Calculated properties

r2SCAN gives LaTc2B2 [Fddd] an enthalpy of formation of -0.32 eV atom⁻¹. r2SCAN+rVV10 predicts that PtK2F6 [Pnma, No. 62] has an enthalpy of formation of -2.38 eV atom⁻¹. When PtK2F6 (P-3m1) is measured, the formation enthalpy is -2055 kJ/mol (at 298 K, by solution calorimetry).